First-principles data

1. Ge2MgS2Te in P-3m1: GGA-PBEsol volume per atom 20.9 Å³/atom
2. ordered Cd0.2Hg0.8Se in I-4, -3% equibiaxial strain in (001): N12 volume per atom 28.8 Å³/atom
3. As2PTe3 in P-3m1: rev-vdW-DF2 volume per atom 25.7 Å³/atom
4. C6H12N2S4 in P-1, at 2 GPa: rVV10 volume per atom 9.7 Å³/atom
5. Ag2CeN2 in P-3m1, -1.2% equibiaxial strain in (0001): r²SCAN volume per atom 15.0 Å³/atom
6. ordered SiS0.5Se1.5 in C2/m, C2/m-ordered, unlike-pair fraction 0%: PET-MAD-S 1.6+D3(BJ) (machine-learned potential) volume per atom 27.2 Å³/atom
7. Sc2Al2B3N7 in Imm2: r²SCAN volume per atom 9.3 Å³/atom
8. B19 MoRh in Pmma, +1.2% uniaxial strain along [100]: PET-MAD-S 1.6 (machine-learned potential) volume per atom 14.6 Å³/atom
9. CaCdPH in R-3m: r²SCAN volume per atom 18.9 Å³/atom
10. beta-tellurium(IV) oxide, -3% equibiaxial strain in (001): HSE06+D3 volume per atom 15.2 Å³/atom; vs experiment: unstrained TeO2 (Pbca): volume = 15.36 Å³/atom (diffraction)
11. Co4Ag3Al in Cm, FM ordering: r²SCAN volume per atom 13.8 Å³/atom
12. mu-Nb6Co7 in R-3m, at 20 GPa: r²SCAN volume per atom 12.5 Å³/atom
13. U3ReO12 in Im-3m, +1.5% equibiaxial strain in (110): GGA-PBEsol volume per atom 16.9 Å³/atom
14. Ca2Co2N3 in C2/m, at 10 GPa: GGA-PBEsol volume per atom 11.4 Å³/atom
15. silver orthoarsenate in P-43n, at 8 GPa: SG4 volume per atom 13.2 Å³/atom; vs experiment: Ag3AsO4 (P-43n) at ambient pressure: volume = 14.31 Å³/atom (diffraction)
16. Ca4SbBr5 in C2/m, +1.5% [010] uniaxial strain: GGA-PBEsol volume per atom 32.6 Å³/atom
17. Ni5Al6 in Immm, +1% biaxial strain in the (001) plane: EAM (force field) volume per atom 12.4 Å³/atom
18. ScAuIn5 in P4/mmm, -1% [001] uniaxial strain: GGA-PBEsol volume per atom 22.8 Å³/atom
19. CaAgBi in P6_3mc, at 6 GPa: vdW-DF3-opt2 volume per atom 23.7 Å³/atom
20. ordered Zn4Al0.5Ga0.5 in C2/m, -0.5% equibiaxial strain in (001): HSE06 (remark: doubtful: it relaxed to a cell whose proportions differ from the given one's by over 8%) volume per atom 15.5 Å³/atom
21. TaAsP in P2/c: PET-MAD-S 1.6 (machine-learned potential) volume per atom 17.0 Å³/atom
22. zircon-type erbium orthophosphate: MACE-MPA-0 (machine-learned potential) volume per atom 12.0 Å³/atom; vs experiment: volume = 11.73 Å³/atom (diffraction)
23. Y2FeO4 in I4/mmm: r²SCAN (remark: doubtful) volume per atom 12.1 Å³/atom
24. LuNiPb in P63mc: r²SCAN volume per atom 20.6 Å³/atom